calcite CaCO3, +2.25% biaxial strain in the (10-10) plane | r2SCAN | average volume per atom: 12.6 Å³ per atom; vs experimental value: unstrained CaCO3 (R-3c): volume 12.24 Å³/atom (diffraction)
MgIr2Ga [P4/mmm] | HSE06 | average volume per atom: 14.0 Å³ per atom